DFT results

formula & space group & method & result & experiment \\
\hline
BeO & Pnma & r2SCAN+rVV10 & atomic volume 7.0 Å^3/atom & BeO (P63mc): volume 6.90 Å³/atom (diffraction) \\
BiSn$_{3}$Hg$_{4}$Ra$_{8}$ & Pm-3m & PBEsol & net magnetic moment μ 0.00 μB per atom & - \\
Ag4Zn & Pnma & r2SCAN & theoretical density 9.93 g/cm³; energy above the convex hull of competing phases 15 meV per atom; cohesive energy 2.60 eV atom⁻¹; density of states at the Fermi energy 0.25 per eV per atom & - \\
SiP & Cm & r2SCAN & theoretical density 2.24 g/cm³; cohesive energy 4.15 eV atom⁻¹ & SiP (Cmc21): density 2.4 g/cm³ (powder) \\
Cd$_{2}$MgSb$_{2}$ & P4$_{2}$/nmc & r2SCAN+rVV10 & formation energy from the elements -0.19 eV atom⁻¹ & - \\
ZrSc$_{3}$C$_{2}$N$_{2}$ & P4/mmm & r2SCAN & bulk elastic modulus 201 GPa & - \\
Sn$_{2}$B$_{3}$N$_{3}$F$_{4}$ & P1 & HSE06 & atomic volume 15.6 Å^3/atom & - \\
In$_{4}$Nb & Im-3m & r2SCAN & shear modulus G 37 GPa; E 92 GPa & - \\